DFT results

Task: estimate the HSE03 result for HfSiO4 (I41/amd).
Answer: V/N 11 Å3/atom
Experimentally, it has a volume of 10.73 Å³/atom (diffraction).

Task: estimate the TM result for Cu3Au-type HfIr3.
Answer: D(E) averaged from about 0.4 eV below to about 0.4 eV above EF 0.693 states/eV per atom

Task: estimate the PBEsol result for intermetallic PtAl7 (P2/m, #10).
Answer: V/N 16 Å3/atom

Task: estimate the vdW-DF-cx result for ScInN2 (R3m).
Answer: CBM effective mass 0.21 m0

Q: What does PET-MAD-S 1.6 (machine-learned potential) give for Ba2HFI2 (P-4m2, #115)?
A: The V/N is 29 Å3/atom.

Q: What does HSE06 give for Ge3S2Te (P-3m1, #164)?
A: The computed minimum direct energy gap is 0.437 eV.

Task: estimate the r²SCAN+SOC result for the potassium silver arsenide K2AgAs (Cmcm, #63).
Answer: computed energy band gap 1.5 eV

Q: What does r2SCAN give for intermetallic Ba6Sr2MgCa3 (Imm2, #44) (+1.5% uniaxial strain along [100])?
A: The V/N is 53 Å3/atom.

Q: What does HSE06 give for tetragonal tungstic oxide (P4/ncc, #130)?
A: The unit-cell edge length a is 5.248 Å, the length of lattice vector c is 7.964 Å, the density is 7.021 g/cm^3, the ⟨dNN⟩ is 1.807 Å and the mean separation ⟨d⟩ between tungsten and its 5 closest neighbors is 1.856 Å.
Measurements on it find a = 5.288, c = 7.863 Å (diffraction). Measurements on WO3 (P21/c) find a density of 7.16 g/cm³ (crystalline, approximate).

Q: What does r²SCAN+D3(BJ)-ATM give for the cadmium platinum antimonide CdPt5Sb (P4/mmm, #123)?
A: The D(E) averaged from about 0.2 eV below to about 0.2 eV above EF is 0.387 states/eV per atom.

Q: What does HSE06 give for the cesium potassium rubidium fluoride CsK2Rb2F5 (C2/m, #12) (remark: doubtful: it includes the strain energy of another functional's geometry)?
A: The excess enthalpy over a mechanical mixture of C2/m CsRb4F5 and C2/m CsK4F5 is 2.868 meV atom⁻¹.

Task: estimate the HSE06 result for intermetallic Cu8Co (I4/mmm, #139).
Answer: V/N 12 Å3/atom

Q: What does mBEEF give for YScCTe (P63mc)?
A: The D(E) averaged from about 0.2 eV below to about 0.2 eV above EF is 0.147 states/eV per atom.

Q: What does PBEsol give for YTeI (P4/nmm, #129)?
A: The heat of formation is -1.3 eV atom⁻¹.

Q: What does mBEEF give for the yttrium iridium silicide Y2IrSi (Amm2, #38)?
A: The D(E) averaged from about 0.2 eV below to about 0.2 eV above EF is 0.646 states/eV per atom and the average electron speed at the Fermi level is 3.266 10⁵ m/s.

Task: estimate the LDA result for Ga4AlP5 (Imm2) (remark: doubtful).
Answer: CBM effective mass 0.33 m0